First-principles data

Formula & Symmetry & Case & Theory & Remark & Result & measured \\
\hline
VNbC2 & R-3m & - & revTPSS & - & density of states within about 0.4 eV of the Fermi energy 0.457 states/eV per atom & - \\
beta-silicon nitride & P6_3/m & neutral nitrogen-site vacancy (VN) (site 1 of 2), periodic cell with 28 atoms & PBEsol & - & total magnetic moment per cell 0.999 μ_B; maximum local spin moment 0.101 μ_B & - \\
H5As2PO10 & P-1 & - & rev-vdW-DF2 & - & CBM effective mass 0.57 m_e & - \\
InAl4Sb5 & Imm2 & - & PBE & - & CBM effective mass 0.06 m_e & - \\
TiO2-II & Pbcn & (001) surface, 9.8 Å film & PBEsol & - & computed energy gap 2.53 eV & TiO2 (Pbcn): band gap 3.18 eV (powder, nanostructure, valence-loss EELS and UV-VIS diffuse reflectance) \\
Ga4AlP2As3 & R3m & - & AM05 & doubtful: it includes the strain energy of another functional's geometry & formation enthalpy -0.38 eV per atom & - \\
In6GaAlN8 & P3m1 & - & LDA & - & cell length a 6.794 angstrom; c 5.513 angstrom & - \\
ordered Sn0.25Ge0.75 & R3m & - & PBE & - & density of states within about 0.4 eV of the Fermi energy 0.101 states/eV per atom & - \\
PbSnSTe & R3m & - & PBEsol & - & computed max. energy gap near E_F 0.230 eV; computed HOMO-LUMO gap 0.230 eV & - \\
Si2C3(0 0 1) surface & C2/m & 8.4 Å thick film & PBEsol & - & mean nearest-neighbour (NN) spacing 1.647 angstrom; slab thickness between the outermost nuclei 8.523 angstrom; closest atom–atom distance 1.354 angstrom & - \\
Cd3HgSeS3 & Pm & - & PBE+D3(BJ) & doubtful: it includes the strain energy of another functional's geometry & formation enthalpy -0.52 eV per atom & - \\
ordered SnS0.25Se1.75 & Pm & 2D form, 2-layer slab & HSE06 & - & computed smallest valence-to-conduction band gap at the same k-point 1.423 eV & - \\